DFT results

Compound & Symmetry & System & measured & Functional & Remark & Average volume per atom [Å³/atom] \\
\hline
CuAlTe2 & I-42d & - & - & DFT-PBE & - & 28 \\
tetragonal CrB & - & uniaxially strained by -1.5% along [100] & unstrained CrB (Cmcm): volume 8.55 Å³/atom (diffraction) & DFT-PBEsol & - & 8 \\
perovskite KZnF3 & Pm-3m & - & volume 13.29 Å³/atom (diffraction) & MACE-MPA-0 (machine-learned potential) & - & 14 \\
rhombohedral MnNi & R-3m & biaxially strained by -3% in the (0001) plane & unstrained MnNi (P4/mmm): volume 11.89 Å³/atom (diffraction) & MEAM (force field) & - & 11 \\
HfTiS4 & Cmmm & +3% biaxial strain in the (001) plane & - & PET-OMAD-S (machine-learned potential) & - & 21 \\
Al3GaN4 & Pm-3m & - & - & DFT-PBEsol & - & 9 \\
6H-TiBaO3 & - & uniaxially strained by +2% along [0001] & unstrained TiBaO3 (P63/mmc): volume 13.21 Å³/atom (296 K, diffraction) & SevenNet-0+D3(BJ) (machine-learned potential) & - & 13 \\
cubic Cr4CdMgSe8 & F-43m & ferromagnetic (001) planes stacked antiferromagnetically & - & DFT-PBEsol & - & 21 \\
monoclinic NbLaBa2O6 & C2/m & biaxially strained by -2% in the (001) plane & unstrained NbLaBa2O6 (C2/m): volume 16.10 Å³/atom (diffraction) & DFT-PBE & - & 16 \\
orthorhombic Al2ScLaO6 & Imm2 & uniaxially strained by +1% along [001] & - & DFT-PBE & - & 11 \\
β-MnO2 & P42/mnm & - & volume 9.26 Å³/atom (diffraction) & DFT-PBEsol & - & 9 \\
orthorhombic Ga2In2PSb3 & Amm2 & - & - & r2SCAN+D3(BJ) & - & 29 \\
monoclinic GaB4P5 & Cm & - & - & DFT-PBEsol & - & 13 \\
Cu2O & Pn-3m & -1.5% uniaxial strain along [001] & unstrained Cu2O (Pn-3m): volume 12.96 Å³/atom (diffraction) & PBE+D3(BJ) & - & 13 \\
hexagonal MoWSe4 & P-6m2 & - & - & rev-vdW-DF2 & - & 21 \\
rhombohedral Bi2AlIn & R-3m & uniaxially strained by -3% along [0001] & - & PET-OMAD-S (machine-learned potential) & - & 28 \\
BaLaBiCl8 & C2 & +1% uniaxial strain along [010] & - & DFT-PBEsol & - & 26 \\
cubic NiSb & Fm-3m & - & NiSb (P63/mmc): volume 17.28 Å³/atom (diffraction) & DFT (LDA) & - & 17 \\
monoclinic Al2InN3 & Cm & biaxially strained by -1.2% in the (010) plane & - & DFT-PBE & - & 12 \\
rhombohedral NiCoSi4 & R-3m & uniaxially strained by +3% along [0001] & - & PET-OMat-S (machine-learned potential) & - & 13 \\
B20 MnSi & P213 & biaxially strained by +1% in the (111) plane & unstrained MnSi (P213): volume 11.82 Å³/atom (diffraction) & DFT-PBE & - & 12 \\
orthorhombic NbTa3O10 & Pmm2 & uniaxially strained by +3% along [001] & - & DFT-r2SCAN & - & 13 \\
SnMgO2 & P21/m & - & - & DFT (LDA) & - & 15 \\
Ag2CuSn & Pm & - & - & DFT-PBEsol & - & 17 \\
InGa2N3 & Cm & -2% uniaxial strain along [010] & - & GFN1-xTB (tight binding) & - & 14 \\
hexagonal HgCdTe2 & P-6m2 & - & - & DFT (LDA) & doubtful: it relaxed to a cell whose proportions differ from the given one's by over 8% & 33 \\
alpha-SnO & P4/nmm & - & volume 17.46 Å³/atom (diffraction) & rev-vdW-DF2 & - & 18 \\
rhombohedral AuO2 & R-3m & - & - & rev-vdW-DF2 & - & 13 \\
orthorhombic SnIn3Au2Pd2 & Amm2 & uniaxially strained by +2.4% along [001] & - & MACE-MPA-0 (machine-learned potential) & - & 21 \\
orthorhombic VWTa3C5 & Imm2 & - & - & PET-MAD-S 1.6 (machine-learned potential) & - & 11 \\
α-SnSe & Pnma & - & SnSe (Fm-3m): volume 27.27 Å³/atom (diffraction) & DFT (LDA) & - & 26 \\
orthorhombic HfSi & Cmmm & - & HfSi (Pnma): volume 16.97 Å³/atom (diffraction) & PET-OMat-S (machine-learned potential) & - & 18 \\